Calculated properties

TPSS run on Heusler MnPd2In, under 2.5 GPa finished: magnetization M = 1.06 Bohr magnetons per atom
DFT-PBEsol run on TiPt2Ni (P4/mmm, No. 123), using the ZrPt2Ni cell parameters finished: magnetization M = 0.00 Bohr magnetons per atom
DFT (LDA) run on CrN (P-6m2, No. 187), using the MoN cell parameters finished: magnetization M = 0.00 Bohr magnetons per atom
PBEsol+SOC run on SmLa2O4Br (P4/mmm, No. 123) finished: magnetization M = 0.62 Bohr magnetons per atom
DFT-r2SCAN run on L12-ordered Pt3Co finished: magnetization M = 0.77 Bohr magnetons per atom [observed: saturation moment per atom 0.7 μB]
HISS run on MgTiPt2 (P4/mmm, No. 123) finished: magnetization M = 0.24 Bohr magnetons per atom
PBEsol+SOC run on MnFe2Si (Fm-3m), +0.8% biaxial strain in the (110) plane finished: magnetization M = 0.75 Bohr magnetons per atom [observed: unstrained MnFe2Si (Fm-3m): saturation moment per atom 0.625 μB (isothermal magnetization at 100 K)]
LAK run on HfRuCoAl (F-43m, No. 216), using the HfRuIrAl cell parameters finished: magnetization M = 0.01 Bohr magnetons per atom
vdW-DF-cx run on Co3PdN (Pm-3m) finished: magnetization M = 0.99 Bohr magnetons per atom
DFT-HSE06 run on MnC2N2SeS (Cm) (remark: not the ground state) finished: magnetization M = 0.71 Bohr magnetons per atom
DFT-PBEsol run on AuNi2 (I4/mmm, No. 139) finished: magnetization M = 0.36 Bohr magnetons per atom
DFT-PBEsol run on MnPtAg (I4mm, No. 107) finished: magnetization M = 1.36 Bohr magnetons per atom
DFT-PBEsol run on ZnRh2 (Fd-3m, No. 227), using the MgRh2 cell parameters (remark: doubtful) finished: magnetization M = 0.00 Bohr magnetons per atom
DFT-r2SCAN run on Cr3WSb8 (P422, No. 89) finished: magnetization M = 0.80 Bohr magnetons per atom
r2SCAN+rVV10 run on CsRb3Fe2O4 (Amm2) finished: magnetization M = 0.80 Bohr magnetons per atom
optB88-vdW run on Co4AlIn2Ge (Pmmm, No. 47) finished: magnetization M = 0.24 Bohr magnetons per atom